Calculations on Hf3Ti3CoSeS (space group P-6, no. 174) with HSE06 (remark: without LO-TO splitting) yield a highest Γ-point phonon frequency of 306 cm-1.

With MACE-MPA-0 (machine-learned potential), we obtain for La4Co2Cu (space group R-3m, no. 166) (remark: without LO-TO splitting) a highest Γ-point phonon frequency of 152 cm-1.

Calculations on MgNa2SnTe4 (space group I-4) with PBEsol (remark: without LO-TO splitting) yield a highest Γ-point phonon frequency of 269 cm-1.

With r2SCAN+D3(BJ), we obtain for Cl (chlorine) (space group Cmce, no. 64) (remark: without LO-TO splitting) a highest Γ-point phonon frequency of 504 cm-1. As measured, Cl (Cmce) has a highest zone-centre phonon of 539 cm⁻¹ (Raman spectroscopy).

With EAM (force field), we obtain for Ni2CoAl4 (space group R-3m) (remark: without LO-TO splitting) a highest Γ-point phonon frequency of 265 cm-1.

With LDA, we obtain for Bi2S2Se (space group Immm, no. 71) (remark: without LO-TO splitting) a highest Γ-point phonon frequency of 229 cm-1.

Calculations on Mg2CuScS4 (space group I-42m) with PBEsol (remark: without LO-TO splitting) yield a highest Γ-point phonon frequency of 355 cm-1.

With rVV10, we obtain for C9H8BrNTe (space group P-1, no. 2) (remark: without LO-TO splitting) a highest Γ-point phonon frequency of 3136 cm-1.